| Compound | Space group | experimental value | Theory | Result |
|---|---|---|---|---|
| InPS4 | I-4 | band gap = 3.44 eV | hybrid DFT (HSE06) | calculated smallest direct gap 3.62 eV |
| CoFe3Zr2 | R-3m | - | DFT (r2SCAN) | E_AFM − EFM at the same geometry 73.7 meV per magnetic atom; change in the magnetic energy difference (antiparallel minus parallel) per 1% volume increase 3.10 meV per magnetic atom; volume change on going from antiparallel to parallel spin order 2.40 %; ratio of local moment magnitudes in the ferromagnetic state to those in the antiferromagnetic state 1.19 |
| Ca2SiS4 | Pnma | - | hybrid DFT (HSE06) | net magnetic moment μ 0.00 μ_B/atom |
| Fe2LiNaCl6 | Pmn21 | - | DFT (r2SCAN) | maximum altermagnetic splitting ΔE_max 0.00 eV; average altermagnetic spin splitting 0.001 eV; stabilization energy of the best altermagnetic state over the best non-altermagnetic state 8.0 meV per magnetic atom |
| KBiS2O8 | R32 | - | hybrid DFT (HSE06) | heat of formation -1.56 eV per atom |
| AsSeI | P21/c | - | hybrid DFT (HSE06) | calculated band-gap energy 2.05 eV |
| Ba5Mg2Th2O11 | I4/mmm | - | hybrid DFT (HSE06) | calculated band-gap energy 3.56 eV |
| cobaltous oxide | P63/mmc | CoO (cubic, Fm-3m): formation enthalpy = -237.9 kJ/mol (298.15 K) | r2SCAN+U | heat of formation -1.21 eV per atom |
| BeRbF3 | P212121 | - | hybrid DFT (HSE06) | calculated smallest direct gap 9.13 eV |
| Cu3AsSe3 | R-3 | - | r2SCANh | net magnetic moment μ 0.00 μ_B/atom |
| V2PoO7 | F222 | - | DFT (r2SCAN) | volume per atom 20.7 A^3/atom |
| Al4OsSmGe2 | R-3m | - | DFT (r2SCAN) | heat of formation -0.49 eV per atom |
| VLiN2 | P41212 | - | DFT (r2SCAN) | ρ_calc 3.11 g/cm^3; energy relative to competing phases -5 meV atom⁻¹; E_coh 4.98 eV per atom |
| RhAgS2 | R-3m | - | r2SCAN+rVV10 | heat of formation -0.45 eV per atom |
| CaGdAgS3 | C2/m | - | r2SCAN+rVV10 | ρ_calc 5.03 g/cm^3; energy relative to competing phases 27 meV atom⁻¹ |
| iron(IV) fluoride | I4/mmm | - | DFT (r2SCAN) | ρ_calc 3.59 g/cm^3; E_coh 3.81 eV per atom |
| PdGeSe | F-43m | - | r2SCAN+rVV10 | ρ_calc 7.39 g/cm^3; E_coh 3.93 eV per atom; total DOS at the Fermi energy 0.165 per eV per atom |
| FeNaO3 | Fd-3m | - | r2SCAN+U | heat of formation -1.25 eV per atom |
| BaB2O3F2 | Pnc2 | - | DFT (PBE) | net magnetic moment μ 0.00 μ_B/atom |
| MoFe4MgO8 | C2/m | - | r2SCAN+U | volume per atom 11.0 A^3/atom |
| SrMgMn2Ge2 | P4/nmm | - | DFT (r2SCAN) | heat of formation -0.40 eV per atom |
| ZnIr6Ta | Fm-3m | - | DFT (PBE) | volume per atom 14.8 A^3/atom |
| strontium lutetium oxide | Cmcm | - | r2SCANh | volume per atom 14.0 A^3/atom |
| AlTiTaO6 | Cm | - | DFT (r2SCAN) | ρ_calc 5.91 g/cm^3; energy relative to competing phases 104 meV atom⁻¹; E_coh 6.82 eV per atom |